Calculated properties

Calculations on GeNbSi₂Ti₂ (P2/m) (+1.5% biaxial strain parallel to (001)) with DFT (PBEsol) yield a volume of 15.4 A^3/atom. With DFT (PBEsol), we obtain for Ge₃Si₇ (Imm2) (6 GPa) a volume of 19.5 A^3/atom. With DFT (PBEsol), we obtain for magnetite (triiron tetraoxide) (+1.6% biaxial strain parallel to (001)) a volume of 10.2 A^3/atom. In the lab, unstrained Fe3O4 (Fd-3m) shows a volume of 10.50 Å³/atom (diffraction). Calculations on AgAuPd₄Sn₄ (Pm) with optB88-vdW yield a volume of 20.5 A^3/atom. Calculations on Al₃Co₉Dy₃Si₂ (P6̄2m) with DFT (PBE) yield a volume of 14.0 A^3/atom. Calculations on AgMo (Cmmm) with DFT-LDA yield a volume of 15.5 A^3/atom. Calculations on h-BN (P63/mmc) with r2SCAN+rVV10 yield a volume of 8.8 A^3/atom. Measurements on it find a volume of 9.04 Å³/atom (diffraction). With DFT (PBE), we obtain for low cristobalite (silicon(IV) oxide) a volume of 15.5 A^3/atom. Measurements on it find a volume of 14.11 Å³/atom (10 K, diffraction). With PET-OMat-S (machine-learned potential), we obtain for Ni₂O₆RuSc (R3) (remark: not the ground state) a volume of 10.9 A^3/atom. With DFT (PBE), we obtain for HgMgSeTe (R3m) a volume of 31.9 A^3/atom. With SevenNet-0 (machine-learned potential), we obtain for CoFe₂Pd (P4/mmm) (remark: doubtful: it relaxed to a cell whose proportions differ from the given one's by over 8%) a volume of 12.4 A^3/atom. Calculations on Pt8GeSi7 (Cm) (-0.5% biaxial strain in the (010) plane) with PET-OMAD-S (machine-learned potential) yield a volume of 15.0 A^3/atom. With DFT (PBEsol), we obtain for PbRu2SnO6 (P4/mmm) a volume of 12.1 A^3/atom. With PBE+D3(BJ), we obtain for BiSbTe3 (P21/m) a volume of 32.6 A^3/atom. Calculations on GeHfRh (P6̄2m) (+0.75% biaxial strain parallel to (0001)) with DFT (PBEsol) yield a volume of 16.1 A^3/atom. With rev-vdW-DF2, we obtain for MoTe₈V₂W (P3m1) (+0.5% biaxial strain parallel to (0001)) a volume of 25.4 A^3/atom. Calculations on α′-aluminum trihydride with DFT (PBE) yield a volume of 10.0 A^3/atom. In experiments on AlH3 (Pnnm), the volume is 9.52 Å³/atom (293 K, diffraction). Calculations on Ta2Nb2C2TeS (Pmm2) with RPBE yield a volume of 15.3 A^3/atom. Calculations on BiCuS₂ (P4/mmm) with DFT (PBE) yield a volume of 21.1 A^3/atom. In the lab, BiCuS2 (Pnma) shows a volume of 21.81 Å³/atom (diffraction). Calculations on CdSSeZn (P3m1) (-1.5% biaxial strain parallel to (112̄0)) with r2SCAN meta-GGA yield a volume of 23.7 A^3/atom. Calculations on Cr2PAs (P-6m2) with DFT (PBE) yield a volume of 14.9 A^3/atom. With SevenNet-0 (machine-learned potential), we obtain for HfN₅Nb₂Ta₂ (I4mm) (+1.5% biaxial strain parallel to (001)) a volume of 11.3 A^3/atom. With PET-MAD-S 1.6+D3(BJ) (machine-learned potential), we obtain for S₄Se₂Sn₂Ti (P3̄m1) a volume of 22.8 A^3/atom. Calculations on CdI2-type platinum(IV) selenide with PBE+D3(BJ) yield a volume of 19.8 A^3/atom. Experimentally, it has a volume of 20.18 Å³/atom (diffraction). With PET-MAD-S 1.6 (machine-learned potential), we obtain for Al₂N₄ScY (P2/m) a volume of 10.6 A^3/atom. With r2SCAN meta-GGA, we obtain for C15 Mo₂Zr (Fd3̄m) a volume of 18.3 A^3/atom. Experimentally, it has a volume of 18.36 Å³/atom (diffraction). With DFT (PBE), we obtain for AlN₄Sc₃ (Cmmm) a volume of 10.8 A^3/atom. With r2SCAN meta-GGA, we obtain for Ca2Ni6P5 (I4/mmm) (at 4 GPa) a volume of 13.1 A^3/atom. Calculations on LiTaO3 (Pnma) with SevenNet-l3i5 (machine-learned potential) yield a volume of 10.9 A^3/atom. As measured, LiTaO3 (R3c) has a volume of 10.56 Å³/atom (diffraction). With PET-MAD-S 1.6+D3(BJ) (machine-learned potential), we obtain for Se₇TeW₄ (P3m1) a volume of 21.3 A^3/atom. With AM05, we obtain for SnSi3 (R3m) (+1.5% uniaxial strain along [11-20]) a volume of 23.9 A^3/atom. With PET-OMat-S+D3(BJ) (machine-learned potential), we obtain for CuGaW2O8 (P2) (+1% biaxial strain in the (010) plane) a volume of 11.1 A^3/atom.